Simulation summary

Compound	Space group	System	Method	Remark	ω<sub>max</sub>(Γ) [cm⁻¹]	expt.
KHF2	I4/mcm	-1.2% biaxial strain in the (110) plane	DFT-LDA	without LO-TO splitting	1774	unstrained KHF2 (I4/mcm): highest zone-centre phonon = 1450 cm⁻¹ (infrared absorption between 90 and 293 K)
magnesite (MgCO<sub>3</sub>)	-	+1.2% axial strain in the [11-20] direction	DFT (PBE)	without LO-TO splitting	1414	unstrained MgCO3 (R-3c): highest zone-centre phonon = 1446 cm⁻¹ (single crystal, Raman)